DFT results

SevenNet-0 (machine-learned potential) predicts that Ni₉Y₂Mg [R3m] (biaxially strained by +1.5% in the (101̄0) plane) has a volume of 14.1 Å³/atom.
r2SCAN+rVV10 gives Ge₈SiC₇ [P3m1] (biaxially strained by +0.8% in the (0001) plane) a volume of 13.8 Å³/atom.
MACE-MPA-0 (machine-learned potential) predicts that Y2TiMoCSi2 [Cm] (Cm order with 33% unlike pairs) has a volume of 17.6 Å³/atom.
vdW-DF3-opt2 predicts that MoNb₁₁ [Cmmm] has a volume of 17.5 Å³/atom.
MS1 predicts that AlIrTcTa [F4̄3m] has a volume of 14.7 Å³/atom.
PET-OMAD-S (machine-learned potential) gives ZrAgNO [P4/mmm] a volume of 12.0 Å³/atom.
SCAN predicts that NbW [Cmme] has a volume of 16.7 Å³/atom.
r2SCAN+D3(BJ) predicts that β-arsenic telluride [R3̄m] (+1.6% [0001] uniaxial strain) has a volume of 28.3 Å³/atom. When unstrained As2Te3 (C2/m) is measured, the volume is 28.25 Å³/atom (diffraction).
DFT-PBEsol predicts that In₄SiO₈ [C2/m] has a volume of 13.0 Å³/atom.
DFT-PBEsol predicts that Ag₆Co₂Ti₃Zr₅ [I4mm] has a volume of 17.2 Å³/atom.
DFT-r2SCAN predicts that GaNaTe₂ [P4̄m2] (biaxially strained by -0.5% in the (001) plane) has a volume of 33.9 Å³/atom.
DFT-HSE06 predicts that Au₄Zr [I4/m] (biaxially strained by +1% in the (001) plane) has a volume of 18.0 Å³/atom.
DFT-PBEsol gives Na₉NTe₃ [Pm3̄m] a volume of 25.4 Å³/atom.
DFT-PBEsol predicts that Sc₃Ga₂InN₆ [Amm2] (biaxially strained by -1% in the (001) plane) has a volume of 12.6 Å³/atom.
DFT-PBEsol predicts that CdKRbTe [F4̄3m] has a volume of 36.6 Å³/atom.
DFT-r2SCAN gives orthorhombic LaInO3 [Pnma] (+2.4% biaxial strain in the (001) plane) a volume of 14.4 Å³/atom. Experimentally, unstrained LaInO3 (Pnma) has a volume of 13.97 Å³/atom (295 K, diffraction).